| compound | space group | case | method | result | measured |
|---|---|---|---|---|---|
| Nb2WMo | Pmm2 | at 4 GPa | PBE | a-axis lattice constant 3.209 Å; lattice parameter b 4.541 Å; c 9.114 Å; D_calc 11.64 g/cm^3; average nearest-neighbor distance 2.760 Å; d_min(W–first shell) 2.770 Å | - |
| ordered In0.4Al0.6Sb0.4As0.6 | R3m, No. 160 | pressure: 2 GPa | r2SCAN | a-axis lattice constant 4.219 Å; c 52.02 Å; D_calc 4.838 g/cm^3; average nearest-neighbor distance 2.535 Å; ⟨dNN⟩ (Sb site, 4-fold coordination) 2.673 Å | - |
| PdPb2 | I4/mcm, No. 140 | - | r2SCAN | a-axis lattice constant 6.939 Å; c 5.907 Å; D_calc 12.16 g/cm^3; average nearest-neighbor distance 2.976 Å; d_min(Pd–first shell) 2.953 Å; distance from Pd to its farthest first-shell neighbor 2.988 Å | a = 6.835, c = 5.821 Å (Fe2B type) |
| Au2CuInSn4 | Pmn21 | - | PBEsol | a-axis lattice constant 4.437 Å; lattice parameter b 10.74 Å; c 7.702 Å; D_calc 9.474 g/cm^3; average nearest-neighbor distance 2.730 Å; d_min(Sn–first shell) 2.763 Å | - |
| Zr2AgCuSi4 | P-4m2, No. 115 | uniaxial [110] strain of -1% | PBEsol | a-axis lattice constant 3.699 Å; c 9.209 Å; D_calc 6.144 g/cm^3; average nearest-neighbor distance 2.597 Å; d_min(Si–first shell) 2.536 Å; distance from Si to its farthest first-shell neighbor 2.800 Å | - |
| Pd5AuSn2 | Amm2, No. 38 | pressure: 12 GPa | PBEsol | a-axis lattice constant 4.541 Å; lattice parameter b 5.612 Å; c 9.511 Å; D_calc 13.24 g/cm^3; average nearest-neighbor distance 2.733 Å; d_min(Au–first shell) 2.728 Å | - |
| Ga3PAs2 | P3m1 | +1% biaxial strain in the (0001) plane | PBE | a-axis lattice constant 4.045 Å; c 9.770 Å; D_calc 4.676 g/cm^3; average nearest-neighbor distance 2.445 Å; d_min(P–first shell) 2.389 Å; distance from P to its farthest first-shell neighbor 2.450 Å | - |
| theta-Al2O3 | - | under biaxial strain of -3% in the (001) plane | PBEsol | a-axis lattice constant 11.46 Å; lattice parameter b 2.832 Å; c 5.753 Å; D_calc 3.742 g/cm^3; average nearest-neighbor distance 1.778 Å; d_min(Al–first shell) 1.744 Å | Al2O3 (C2/m): a = 11.854, b = 2.904, c = 5.622 Å (neutron powder diffraction, on the paper's own axes); unstrained Al2O3 (θ, C2/m): density = 3.69 g/cm³ |